formula & symmetry & case & functional & remark & highest optical phonon frequency at Γ [cm^-1] & observed \\
\hline
Ta$_{3}$TiMo$_{2}$ & P4/mmm, #123 & - & MACE-MPA-0 (machine-learned potential) & without LO-TO splitting & 222 & - \\
CdZn2S2Se & C222 & - & GGA-PBEsol & without LO-TO splitting & 311 & - \\
SiGe & P-6m2 & - & PET-OMat-S (machine-learned potential) & without LO-TO splitting & 448 & Si0.5Ge0.5 (diamond-type random alloy, Fd-3m): highest zone-centre phonon 490 cm⁻¹ (film, 300 K, Raman scattering) \\
GaAl$_{4}$NAs$_{4}$ & Imm2, #44 & at 6 GPa & GGA-PBEsol & without LO-TO splitting & 720 & - \\
chalcopyrite magnesium silicon arsenide & - & - & r²SCAN & without LO-TO splitting & 393 & - \\
ZrTiGe & P-62m & - & MACE-MPA-0 (machine-learned potential) & without LO-TO splitting & 275 & - \\
luzonite Cu$_{3}$AsS$_{4}$ & - & - & GGA-PBEsol & without LO-TO splitting & 329 & - \\
In4NAs3 & P3m1 & at 3 GPa & GFN1-xTB (tight binding) & without LO-TO splitting & 440 & - \\
InMnVF6 & P312 & - & r²SCAN & without LO-TO splitting & 493 & - \\
SnSiAs2 & I-42d & - & GGA-PBEsol & without LO-TO splitting & 389 & - \\
YPb$_{2}$SbO$_{6}$ & C2/m, #12 & - & HSE & without LO-TO splitting & 749 & - \\
iron monoboride & Cmcm, #63 & - & GGA-PBEsol & without LO-TO splitting & 744 & - \\
Sr$_{2}$ZnCuAs$_{2}$ & P-6m2, #187 & - & PET-MAD-S 1.6 (machine-learned potential) & without LO-TO splitting & 229 & - \\
HfSiGe$_{2}$O$_{8}$ & C2/m, #12 & - & PET-OMAD-S (machine-learned potential) & without LO-TO splitting & 817 & - \\
Hg$_{4}$PbSe$_{4}$Te & Imm2, #44 & - & GGA-PBEsol & without LO-TO splitting & 163 & - \\
LaRhSi & P4/nmm, #129 & on the lattice of CaRhSi & HSE & without LO-TO splitting & 346 & - \\